DFT results

With PBE+U, we obtain for CaNiSi2O6 (C2/c) a theoretical bandgap of 4.49 eV.
With GW (G₀W₀@PBE), we obtain for cubic perovskite KMgF3 (Pm-3m) (+1% biaxial strain in the (110) plane) a theoretical bandgap of 10.98 eV.
Calculations on VNbCSi (#160) with DFT (LDA) yield a theoretical bandgap of 0.00 eV.
With DFT-HSE06, we obtain for tetragonal Cu2ZnTiS4 (I-4) a theoretical bandgap of 1.77 eV.
With DFT-PBEsol, we obtain for NbZr$_2$CN$_2$ (#71) a theoretical bandgap of 0.00 eV.
With HSE06@PBE, we obtain for indium monotelluride (#160) a theoretical bandgap of 0.66 eV. In experiments on InTe (tetragonal TlSe-type, I4/mcm), the band gap is 0.4 eV (77 K, scanning tunnelling spectroscopy).
Calculations on Pb2F2ClBr (P4mm) (-1.5% uniaxial strain along [100]) with DFT-HSE06 yield a theoretical bandgap of 4.07 eV.
With r2SCAN+D3(BJ), we obtain for rhenium sulfide selenide (#164) a theoretical bandgap of 0.00 eV. Experimentally, ReSeS (alloy, P-1) has an optical gap of 1.39 eV (exciton peak in optical absorption).